NaYbMnS3 (P21/m) was studied in r2SCAN, where its magnitude of ms(Yb) with SOC equals 0.42 μB and its magnitude of ms(Mn) with SOC equals 3.92 μB.
Within r2SCAN, Sc8C3NS4 (R-3m) is found to have an optical absorption per unit volume of a small spherical particle in water between 400 and 700 nm of 10 μm²/μm³ and an optical absorption per unit volume of a small spherical particle in water between 700 and 1350 nm of 3.6 μm²/μm³.
Hf2NbPt (P4/mmm) was studied in r2SCAN, where its ε2 at 0.5 eV excluding the intraband (Drude) term equals 66, its ε2 at 0.75 eV excluding the intraband (Drude) term equals 58, its ε2 at 1 eV excluding the intraband (Drude) term equals 37, its ε2 at 1.25 eV excluding the intraband (Drude) term equals 30, its ε2 at 1.5 eV excluding the intraband (Drude) term equals 27 and its ε2 at 2 eV excluding the intraband (Drude) term equals 21.
Within r2SCAN, the Ca-Pd-Ag compound Ca2PdAg (P4/mmm) is found to have an ε2 at 0.5 eV excluding the intraband (Drude) term of 18, an ε2 at 0.75 eV excluding the intraband (Drude) term of 19, an ε2 at 1 eV excluding the intraband (Drude) term of 39, an ε2 at 1.25 eV excluding the intraband (Drude) term of 29, an ε2 at 1.5 eV excluding the intraband (Drude) term of 18 and an ε2 at 2 eV excluding the intraband (Drude) term of 6.5.
the Mn-Pt compound Mn3Pt (P6_3/mmc) was studied in r2SCAN, where its cell volume per atom equals 14.6 A^3/atom. When Mn3Pt (Pm-3m) is measured, the volume is 14.08 Å³/atom (diffraction).
the Sc-Rh-Pt compound Sc4RhPt3 (P4/mmm) was studied in r2SCAN (remark: metallic, and in good metals electrons carry most of the heat), where its Pugh's ratio B/G equals 3.75, its vl equals 4.45 km/s, its transverse sound velocity equals 1.97 km/s, its vm equals 2.23 km/s, its Debye temp. equals 256 K and its κ_min equals 0.69 W/(m·K).
Within r2SCAN, the Ta-W-Co compound Ta2WCo9 (P4/mmm) is found to have a reflectivity at 450 nm of 65 %, a reflectivity at 550 nm of 64 %, a reflectivity at 633 nm of 63 % and a reflectivity at 650 nm of 64 %.
Within r2SCAN, Bi2Sr2O2S3 (C2/m) is found to have a Pugh's ratio B/G of 1.99, a vl of 3.75 km/s, a transverse sound velocity of 2.06 km/s, a vm of 2.29 km/s, a Debye temp. of 240 K and a κ_min of 0.54 W/(m·K).
iron nickel germanide (FeNi3Ge) (C2/c) was studied in r2SCAN, where its 3d-projected local density of states at the Fermi level per eV per iron atom equals 0.40, its 3d-projected local density of states at the Fermi level per eV per nickel atom equals 0.47, its 4s-projected local density of states at the Fermi level per eV per germanium atom equals 0.036 and its 4p-projected local density of states at the Fermi level per eV per germanium atom equals 0.25.
neodymium nickel germanide (NdNi2Ge2) (I4/mmm) was studied in r2SCAN, where its C11 equals 219 GPa, its C12 equals 63.5 GPa, its C13 equals 90.7 GPa, its C33 equals 176 GPa, its C44 equals 55.8 GPa and its C66 equals 44.0 GPa.
PtSn2 (Pnnm) was studied in r2SCAN, where its ε2 at 0.5 eV excluding the intraband (Drude) term equals 54, its ε2 at 0.75 eV excluding the intraband (Drude) term equals 31, its ε2 at 1 eV excluding the intraband (Drude) term equals 22, its ε2 at 1.25 eV excluding the intraband (Drude) term equals 16, its ε2 at 1.5 eV excluding the intraband (Drude) term equals 11 and its ε2 at 2 eV excluding the intraband (Drude) term equals 12.
Within r²SCAN+U, NiAl2TeO6 (C2/c) is found to have an average net Bader charge per Ni atom of 1.36 e, an average net Bader charge per Al atom of 2.56 e, an average net Bader charge per Te atom of 2.44 e and an average net Bader charge per O atom of -1.49 e.
Within r²SCAN+rVV10, LiRb5O2Se (P4/mmm) is found to have an O NQCC (absolute value) of 0.240 MHz, a highest NQR transition frequency for O of 0.072 MHz, an electric field gradient Vzz at Se of -0.155 ×10²¹ V/m² and a η of the EFG at Se of 0.00.
Within r2SCAN, C6H6N4O4 (P-1) is found to have a non-SOC r2SCAN band gap of 1.64 eV.
D022 Ni3Mo was studied in r2SCAN, where its bulk modulus equals 256 GPa.
La6Ge2SeS3 (C2/m) was studied in HSE06, where its theoretical bandgap energy equals 0.00 eV.
Within r2SCAN, the Sr-Rh-Ga compound SrRhGa4 (Pmma) is found to have an ε2 at 0.5 eV excluding the intraband (Drude) term of 27, an ε2 at 0.75 eV excluding the intraband (Drude) term of 19, an ε2 at 1 eV excluding the intraband (Drude) term of 17, an ε2 at 1.25 eV excluding the intraband (Drude) term of 21, an ε2 at 1.5 eV excluding the intraband (Drude) term of 29 and an ε2 at 2 eV excluding the intraband (Drude) term of 28.
lithium copper tungsten oxide (Li4CuWO6) (C2) was studied in r²SCAN+U, where its formation energy from the elements equals -2.06 eV per atom.
the Ta-W compound Ta14W (P4_2/mnm) was studied in r2SCAN, where its Ta 5d PDOS per atom integrated over occupied states equals 4.0, its centre of gravity of the occupied Ta 5d states with respect to the Fermi energy equals -1.88 eV, its W 5d PDOS per atom integrated over occupied states equals 5.0 and its centre of gravity of the occupied W 5d states with respect to the Fermi energy equals -2.26 eV.
lanthanum iron silicide (LaFe6Si6) (P6/mmm) was studied in r2SCAN, where its ε′(633 nm) equals 8.2 and its optical dielectric constant (imaginary part, 633 nm) equals 19.
C12H18Cl2N2O2 (P-1) was studied in r²SCAN+rVV10, where its E_hull equals 176 meV/atom, its energy of cohesion equals 4.53 eV per atom and its density equals 1.43 g/cm3.
Within r2SCAN, Sr6GaAl2 (Immm) is found to have a formation energy from the elements of -0.14 eV per atom.
C8H8BrNO4S (P-1) was studied in r²SCAN+rVV10, where its C 2p PDOS per atom integrated over occupied states equals 2.7, its centroid of the occupied C 2p PDOS (E_VBM = 0) equals -4.80 eV, its H 1s PDOS per atom integrated over occupied states equals 0.6, its centroid of the occupied H 1s PDOS (E_VBM = 0) equals -5.95 eV, its O 2p PDOS per atom integrated over occupied states equals 4.7 and its centroid of the occupied O 2p PDOS (E_VBM = 0) equals -3.70 eV.
the Ba-Ca-Au compound Ba3CaAu (Pm-3m) was studied in r2SCAN, where its cell volume per atom equals 53.9 A^3/atom.